First-principles data

ordered Si0.5Sn0.5 in Cm (ε_[010] = -1%, uniaxial) was studied in SevenNet-l3i5 (machine-learned potential), where its volume equals 27 Å³ per atom.

Within DFT (PBE), Sn2Ge2SeTe3 in Cm (ε_[001] = +1.5%, uniaxial) is found to have a volume of 30 Å³ per atom.

As measured, unstrained Al (Fm-3m) has a volume of 16.41 Å³/atom (diffraction). Al (ε_[111] = +1%, uniaxial) was studied in PET-OMAD-S (machine-learned potential), where its volume equals 16 Å³ per atom.

Within LAK, layered perovskite Sr2MoO4 (at a pressure of 6 GPa) is found to have a volume of 14 Å³ per atom.

CaTaO3 in Pm-3m (ε_[110] = +0.75%, uniaxial) was studied in SevenNet-l3i5 (machine-learned potential), where its volume equals 13 Å³ per atom.

Li2Sn2O5 in Ccc2 was studied in SevenNet-l3i5 (machine-learned potential), where its volume equals 16 Å³ per atom.

As measured, unstrained ScNi5 (P6/mmm) has a volume of 12.34 Å³/atom (diffraction). ScNi5 in P6/mmm (-2.4% uniaxial strain along [0001]) was studied in DFT (PBE), where its volume equals 13 Å³ per atom.

NaEuZn2 in P4/mmm (at a pressure of 1 GPa) was studied in PET-OMat-S (machine-learned potential), where its volume equals 24 Å³ per atom.

W3Mo4 in R-3m was studied in DFT (PBEsol), where its volume equals 16 Å³ per atom.

Ti6GaBSb in P-6 (ε_[0001] = +1%, uniaxial) was studied in MACE-MPA-0 (machine-learned potential), where its volume equals 16 Å³ per atom.

ScBa2NbO6 in P4/mmm (+1.6% biaxial strain in the (001) plane) was studied in MACE-MPA-0 (machine-learned potential), where its volume equals 15 Å³ per atom.

Within MACE-MPA-0 (machine-learned potential), GaB2N2P in P3m1 (at a pressure of 12 GPa) is found to have a volume of 9 Å³ per atom.

1T-HfS2 in P-3m1 was studied in rev-vdW-DF2, where its volume equals 22 Å³ per atom.

Within PET-OMat-S+D3(BJ) (machine-learned potential), Ge3SiO8 in Immm (-3.6% uniaxial strain along [100]) is found to have a volume of 9 Å³ per atom.

Within DFT (PBEsol), HfReSi in P-62m is found to have a volume of 15 Å³ per atom.

TiMoC in I-4m2 ((001) plane strained biaxially by -0.5%) was studied in PET-OMat-S (machine-learned potential), where its volume equals 13 Å³ per atom.

When Li2CdPb (Fm-3m) is measured, the volume is 18.71 Å³/atom (diffraction). Within MACE-MPA-0 (machine-learned potential), Li2CdPb in Fm-3m is found to have a volume of 20 Å³ per atom.

Within PET-MAD-S 1.6 (machine-learned potential), LaZn3Si2 in P6/mmm is found to have a volume of 18 Å³ per atom.

Within DFT (PBEsol), CoPtAl in F-43m is found to have a volume of 16 Å³ per atom.

Within DFT (PBEsol), NbSiCSn in Cm (at a pressure of 0.5 GPa) is found to have a volume of 16 Å³ per atom.

ordered Ge0.5Sn2.5N4 in Pm was studied in PET-MAD-S 1.6 (machine-learned potential), where its volume equals 16 Å³ per atom.

In the lab, CaCl2 (Pnnm) at ambient pressure shows a volume of 28.09 Å³/atom (diffraction). Within SCAN, CaCl2 in P42/mnm (at a pressure of 6 GPa) is found to have a volume of 25 Å³ per atom.

MgZnSSe in P3m1 ((0001) plane strained biaxially by +1%) was studied in PET-OMat-S (machine-learned potential), where its volume equals 24 Å³ per atom.

Within MACE-MPA-0 (machine-learned potential), Sn2GeSiO8 in I-4 is found to have a volume of 10 Å³ per atom.